DFT results

vdW-DF-C09 predicts that MgNbCu<sub>4</sub> (space group F-43m) (keeping the MgZrCu<sub>4</sub> lattice) has a DOS within ~0.2 eV of E<sub>F</sub> of 0.865 states/eV per atom.

r2SCAN meta-GGA predicts that Ba<sub>2</sub>Ag<sub>5</sub>LaSe<sub>5</sub>S (space group Cm) (+1% (010) biaxial strain) has a lowest optical phonon frequency at Γ (imaginary shown as negative) of 32.06 cm-1, an average ε<sub>∞</sub> of 6.909 and a mean long-wavelength refractive index of 2.629.

GGA-PBEsol gives Fe<sub>2</sub>Co (space group P-3m1) (+1.5% (0001) biaxial strain) a lowest optical phonon frequency at Γ (imaginary shown as negative) of 200.8 cm-1.

HSE06 hybrid DFT gives SnZrI<sub>5</sub>Cl (space group P1) a calculated band gap of 2.00 eV.

optB86b-vdW gives MgRhCuGa (space group Pmmm) a DOS within ~0.2 eV of E<sub>F</sub> of 0.468 states/eV per atom and an avg. Fermi velocity v<sub>F</sub> of 5.639 10⁵ m/s.

r2SCAN meta-GGA predicts that TaVRu2 (space group P4/mmm) (on the lattice of ZrVRu2) has a magnetic moment per atom of 0.42 μB/atom.

GGA-PBEsol predicts that In<sub>2</sub>GaAl<sub>2</sub>P<sub>5</sub> (space group R3m) has an elastic tensor component C<sub>13</sub> of 42.38 GPa, an elastic tensor component C<sub>33</sub> of 150.9 GPa, an elastic tensor component C<sub>44</sub> of 35.32 GPa, a ν<sub>VRH</sub> of 0.278, a H<sub>V</sub> (empirical estimate) of 6.060 GPa and a longitudinal sound speed in the polycrystalline material of 5.872 km/s.

r2SCAN meta-GGA gives GeSiC2 (space group R3m) (at 10 GPa) a volume change of -4.746 %.

GGA-PBEsol predicts that Cs4K2Rb2Se3S (space group Fmm2) (remark: doubtful) has a directionally averaged hole effective mass (harmonic mean) of 2.048 m₀.

HSE06 hybrid DFT predicts that Y<sub>3</sub>Sc<sub>2</sub>InN<sub>6</sub> (space group Cmmm) has an E<sub>form</sub> of -1.55 eV per atom.

HSE06 hybrid DFT gives InBNP (space group P3m1) (P = 5 GPa) a calculated band gap of 0.81 eV.

GGA-PBEsol predicts that SrSnSSe (space group Pmm2) has a G<sub>H</sub> of 21.86 GPa, a Hill-averaged Young's modulus of 56.19 GPa, a ν<sub>VRH</sub> of 0.285, a longitudinal sound speed in the polycrystalline material of 3.878 km/s and a transverse elastic wave velocity in the polycrystal of 2.126 km/s.

RPA@r²SCAN predicts that Na<sub>2</sub>SrO<sub>2</sub> (space group P-3m1) (remark: doubtful: it includes the strain energy of another functional's geometry) has an E<sub>form</sub> of -2.05 eV per atom.

optPBE-vdW predicts that TiVBr<sub>6</sub> (space group P-31m) (keeping the HfVBr<sub>6</sub> lattice) has a maximum atom-resolved spin moment of 2.236 μB.

r2SCAN meta-GGA gives LaNi2P2 (space group I4/mmm) (at 5 GPa) a ρ<sub>0</sub> × λ (∥ c) of 12.51 10⁻¹⁶ Ω m².

r²SCAN+D3(BJ) predicts that K2AgSbO4 (space group I-4) has a calculated smallest direct gap of 1.233 eV.

rev-vdW-DF2 gives Cs<sub>3</sub>Au<sub>3</sub>P<sub>2</sub> (space group R-3m) a calculated band gap of 1.28 eV.

GGA-PBEsol predicts that CaZrGe2O7 (space group C2) has a maximum phonon frequency at Γ (simulation cell) of 865.6 cm-1.

N12 predicts that La<sub>2</sub>AsS (space group P4/mmm) has an E<sub>form</sub> of -1.80 eV per atom.

r2SCAN meta-GGA predicts that AlNiP (space group P6<sub>3</sub>/mmc) has an E<sub>form</sub> of -0.27 eV per atom.

GGA-PBEsol predicts that Zr2HfGeO8 (space group I-4) has an E<sub>form</sub> of -3.13 eV per atom.

r2SCAN meta-GGA gives Ca<sub>2</sub>Ag<sub>3</sub>Au (space group R-3m) an atomic volume of 21.8 Å3/atom.

PET-OMAD-S (machine-learned potential) predicts that Pd2AuZn3 (space group P4/mmm) has an E<sub>form</sub> of -0.47 eV per atom.

GGA-PBEsol gives CsSeO<sub>4</sub> (space group P-1) a Debye temperature from elastic wave velocities of 148.8 K.

r2SCAN meta-GGA predicts that Cs<sub>3</sub>KAu<sub>2</sub>Bi<sub>2</sub> (space group Pm) has a maximum phonon frequency at Γ (simulation cell) of 147.1 cm-1 and an enthalpy of mixing ΔH<sub>mix</sub> from the Cmcm end members Cs<sub>2</sub>AuBi and K<sub>2</sub>AuBi of 5.921 meV/atom.

r2SCAN meta-GGA gives FeGa2Si (space group P63/mmc) (-1.2% biaxial strain in the (0001) plane) (remark: without LO-TO splitting) an ω<sub>max</sub>(Γ) of 407 cm-1.

HSE06 hybrid DFT gives HfTe<sub>4</sub> (space group P4/mcc) a DOS within ~0.2 eV of E<sub>F</sub> of 0.103 states/eV per atom.

HSE06 hybrid DFT gives SrMgAuSi<sub>2</sub> (space group I-4m2) an atomic volume of 20.5 Å3/atom.

MACE-MPA-0 (machine-learned potential) gives Sr<sub>2</sub>ZnO<sub>3</sub> (space group Immm) a lowest optical phonon frequency at Γ (imaginary shown as negative) of -190.1 cm-1.

r2SCAN meta-GGA gives Cu2CdGeTe4 (space group I-42m) an atomic volume of 28.7 Å3/atom.

r2SCAN meta-GGA predicts that Ti<sub>2</sub>NbIn (space group Fm-3m) has an a-axis lattice constant of 6.594 Å, a theoretical density of 7.029 g/cm3 and an avg. NN distance r<sub>NN</sub> of 2.855 Å.

AM05 predicts that Nb3Ir (space group Pm-3n) (+0.5% biaxial strain in the (001) plane) has an atomic volume of 16.9 Å3/atom. Experiment gives unstrained Nb3Ir (Pm-3n) a volume of 16.89 Å³/atom (diffraction).